First-principles data

| Crystal | Space group | System | Theory | Ionisation energy [eV] | observed |
|---|---|---|---|---|---|
| AlSb | F-43m | (110) surface, 6.6 Å film | rSCAN | 5.17 | ionisation energy = 5.22 eV (single crystal, (110) face, 2e+17 carriers per cm³, 300 K, p-type, photoemission threshold) |
| alpha-germanium(II) sulfide | - | free-standing 2D crystal, 2 layers | HSE03 | 5.22 | GeS (orthorhombic (GeS-type, Pnma)): ionisation energy = 5.7 eV (photoemission) |
| ScInN2 | - | (100) film, about 10 Å thick ({110} on the underlying cubic axes), with Y for the outermost Sc | vdW-DF-cx | 3.58 | - |
| orthorhombic cadmium monoantimonide | #61 | (001) surface, 4.3 Å film | revPBE | 4.29 | - |